Measurements on ZnTe (F-43m) find a volume of 28.22 Å³/atom (diffraction). According to HSE06, ZnTe [I4/m] has a volume of 34.5 Å³ per atom.
Measurements on unstrained InSb (F-43m) find a volume of 33.98 Å³/atom (diffraction). According to LDA, zinc-blende InSb [F-43m] (-2% uniaxial strain along [110]) has a volume of 33.4 Å³ per atom.
In the lab, unstrained V2MgO6 (C2/m) shows a volume of 11.28 Å³/atom (diffraction). At the MACE-MPA-0 (machine-learned potential) level, V2MgO6 [C2/m] (uniaxially strained by -2.4% along [100]) (remark: doubtful: a label or description may not fit the structure that was computed) shows a volume of 14.0 Å³ per atom.
At the r²SCAN level, ZnPdCaGe [R3m] shows a volume of 20.6 Å³ per atom.
According to r²SCAN, GaCdRhIr [F-43m] has a volume of 15.0 Å³ per atom.
At the r²SCAN level, BiInHgSe [R3m] shows a volume of 34.4 Å³ per atom.
At the HSE06 level, VLiTe2 [P6_3/mmc] shows a volume of 21.1 Å³ per atom.
According to PET-OMAD-S (machine-learned potential), InZnCuTi [Pmmm] has a volume of 15.6 Å³ per atom.
According to PBEsol, Cs2Te5 [C2/m] has a volume of 40.2 Å³ per atom.
At the PBEsol level, Ta2Hf5 [I4/mmm] shows a volume of 20.5 Å³ per atom.
At the r²SCAN level, NaCs2AsCl6 [Fm-3m] shows a volume of 29.0 Å³ per atom.
At the SevenNet-l3i5 (machine-learned potential) level, Tl2PdF6 [Fm-3m] shows a volume of 17.9 Å³ per atom.
According to EAM (force field), MgPt5 [P4/mmm] has a volume of 15.9 Å³ per atom.
According to r²SCAN, ZnYSi [I4_1md] has a volume of 19.6 Å³ per atom.
At the HISS level, MnCu2I4 [I-42m] shows a volume of 33.2 Å³ per atom.
At the BLYP level, PtCoY2B [P4/mmm] ((110) plane strained biaxially by +3%) shows a volume of 20.1 Å³ per atom.
According to PBEsol, PtCaAs2O8 [C2/m] has a volume of 13.0 Å³ per atom.
According to HSE06, Hf2PbC [P63/mmc] (-0.75% biaxial strain in the (0001) plane) has a volume of 17.7 Å³ per atom.
According to r²SCAN, Cu2SrGeP [I4mm] has a volume of 17.4 Å³ per atom.
According to PET-OMat-S (machine-learned potential), V4PdZn [P4/mmm] has a volume of 13.9 Å³ per atom.
At the PBEsol level, Al3BP3As [Pmm2] (+0.5% biaxial strain in the (001) plane) shows a volume of 18.6 Å³ per atom.
According to MACE-MPA-0 (machine-learned potential), IrPtGe4 [P4/mmm] has a volume of 18.1 Å³ per atom.
At the PBEsol level, PtMoNb2 [Fm-3m] shows a volume of 16.4 Å³ per atom.
According to PET-OMat-S (machine-learned potential), AgCu3Nb6 [Amm2] has a volume of 16.6 Å³ per atom.
According to PBEsol, MoV5N6 [P-62m] has a volume of 8.6 Å³ per atom.
According to r2SCAN+SOC, RuNb2TiN2 [Imm2] has a volume of 12.4 Å³ per atom.
According to LDA, ZnMnNiSr [R3m] has a volume of 19.3 Å³ per atom.
According to PET-MAD-S 1.6+D3(BJ) (machine-learned potential), ZnBeGe2N4 [I-4] has a volume of 10.1 Å³ per atom.
According to MEAM (force field), FeMn3Co4 [Im-3m] has a volume of 11.5 Å³ per atom.
According to MACE-MPA-0 (machine-learned potential), Ga2InBSb4 [R3m] has a volume of 28.3 Å³ per atom.
At the PBEsol level, AuCs2H5 [I4mm] shows a volume of 22.3 Å³ per atom.
At the PBEsol level, K2AuI [Fm-3m] shows a volume of 33.7 Å³ per atom.